DFT results

* orthorhombic Zn3CdSSeTe2 in Pmm2: Stillinger-Weber (force field) volume 26.1 Å³ per atom
* orthorhombic Mg6Zn2Te7Se in Imm2: PET-OMAD-S (machine-learned potential) volume 25.0 Å³ per atom
* orthorhombic AgAuPb8 in C222: SevenNet-l3i5 (machine-learned potential) volume 29.7 Å³ per atom
* Sn2Ge3Se2S3 in Cm: SevenNet-l3i5 (machine-learned potential) volume 25.5 Å³ per atom
* monoclinic As4P3I3 in Cm: PET-OMat-S+D3(BJ) (machine-learned potential) volume 25.4 Å³ per atom
* trigonal LiNbO3: MACE-MPA-0 (machine-learned potential) volume 11.2 Å³ per atom; vs lab value: volume 10.55 Å³/atom (diffraction)
* orthorhombic ZrTiO4 in P21212: GGA-PBE volume 11.6 Å³ per atom
* Cd2SSe in P3m1: MACE-MPA-0 (machine-learned potential) volume 28.2 Å³ per atom
* PdPtPb8 in C222: SevenNet-0 (machine-learned potential) volume 29.1 Å³ per atom
* fcc Ti: GGA-PBE volume 17.3 Å³ per atom; vs lab value: Ti (P63/mmc): volume 17.64 Å³/atom (diffraction)
* In2AlP3 in P-3m1: GGA-PBEsol volume 18.9 Å³ per atom
* Al in Fm-3m: PET-MAD-S 1.6 (machine-learned potential) volume 15.9 Å³ per atom; vs lab value: volume 16.60 Å³/atom (diffraction)
* β-quartz GeO2: GGA-PBEsol volume 16.5 Å³ per atom; vs lab value: GeO2 (P42/mnm): volume 9.23 Å³/atom (diffraction)
* trigonal CsRb2Sn3I9 in P-3m1: PET-OMAD-S (machine-learned potential) volume 46.0 Å³ per atom
* antiperovskite Mn3GaC in Pm-3m: MACE-MPA-0 (machine-learned potential) volume 11.5 Å³ per atom; vs lab value: volume 11.83 Å³/atom (diffraction)
* tetragonal Cs2SnCl6 in I4/mmm: PET-OMAD-S (machine-learned potential) volume 30.8 Å³ per atom; vs lab value: Cs2SnCl6 (Fm-3m): volume 30.97 Å³/atom (diffraction)
* orthorhombic W4Ag in Fmmm: EAM (force field) volume 16.4 Å³ per atom
* monoclinic K5NaSb2O8 in P2: MACE-MPA-0+D3(BJ) (machine-learned potential) volume 16.1 Å³ per atom
* orthorhombic CrSb2 in Pnnm: GGA-PBEsol (remark: not the ground state) volume 21.4 Å³ per atom; vs lab value: volume 22.59 Å³/atom (diffraction)
* orthorhombic InS: GGA-PBEsol volume 23.1 Å³ per atom; vs lab value: volume 23.29 Å³/atom (diffraction)
* orthorhombic TiMoWReS8 in Pmm2: GFN1-xTB (tight binding) (remark: doubtful: it relaxed to a cell whose proportions differ from the given one's by over 8%) volume 17.0 Å³ per atom
* orthorhombic Zn4S3Te in Amm2: GGA-PBEsol volume 21.3 Å³ per atom
* monoclinic SnSiGe2 in Cm: DFT-LDA volume 23.6 Å³ per atom
* B2 IrAl in Pm-3m: r2SCAN+rVV10 volume 13.4 Å³ per atom
* tetragonal PtSi4 in P4/nbm: GGA-PBE volume 15.3 Å³ per atom
* orthorhombic GaAl in Aem2: DFT-LDA volume 18.9 Å³ per atom
* orthorhombic GeTiO4 in Cmmm: SevenNet-0 (machine-learned potential) volume 10.3 Å³ per atom
* monoclinic In2Te2S in Cm: MACE-MPA-0 (machine-learned potential) volume 34.0 Å³ per atom
* zincblende SnC in F-43m: PBE+D3(BJ) volume 16.5 Å³ per atom
* cubic FeMo3 in Fm-3m: EAM (force field) volume 14.7 Å³ per atom
* trigonal Ga6Te2SSe3 in P321: PBE+D3(BJ) volume 25.9 Å³ per atom
* monoclinic LiGeTaO5 in C2/c: GGA-PBEsol volume 12.6 Å³ per atom; vs lab value: volume 12.59 Å³/atom (diffraction)